Calculated properties

formula; space group; system; theory; result; lab value
Si₃Ge₅; P4̄3m, cubic; biaxially strained by -1% in the (001) plane; DFT (LDA); minimum optical phonon frequency ω_min at the Γ point (imaginary modes negative) 86.92 1/cm; -
TaNbVN3; P-6m2; P-6m2 order with 0% unlike pairs; DFT (LDA); "average DOS within approximately ±0.4 eV of the Fermi level 0.168 states/eV per atom; configurational energy (P3m1 ordering taken as zero) 1.755 meV per atom"; -
VTaO₄; P4̄m2, tetragonal; -; PW91; net magnetic moment μ 0.33 μ_B/atom; -
GaVS4; Cmmm; -; DFT-PBEsol; V/N 18.3 Å³ per atom; -
Mg3CuS4; P-6m2; -; DFT-PBEsol; V/N 19.9 Å³ per atom; -
EuSnNAs; P3m1; -; DFT-PBE; net magnetic moment μ 1.76 μ_B/atom; -
WMoTeSe₃; P1, triclinic; -; optB88-vdW; reciprocal of the direction-averaged inverse hole effective mass 1.061 mₑ; -
FeLa₂BiO₆; R3̄, rhombohedral; -; DFT-PBE; largest local magnetic moment (spin contribution) 4.123 Bohr magnetons; -
BAlNP; R3m, rhombohedral; -; DFT-r2SCAN; V/N 11.5 Å³ per atom; -
germanium diselenide; Ibam, orthorhombic; cell parameters taken from SiSe₂; PBE+D3(BJ); calculated lowest direct bandgap 0.707 eV; unstrained GeSe2 (P21/c): band gap = 2.74 eV (at an unstated temperature)
In₇Ga; Cmmm, orthorhombic; +0.75% axial strain in the [100] direction; DFT-PBE; V/N 26.5 Å³ per atom; -
LaTiSi₂; Pmn2₁, orthorhombic; biaxially strained by -0.5% in the (001) plane; PET-OMAD-S (machine-learned potential); V/N 18.9 Å³ per atom; -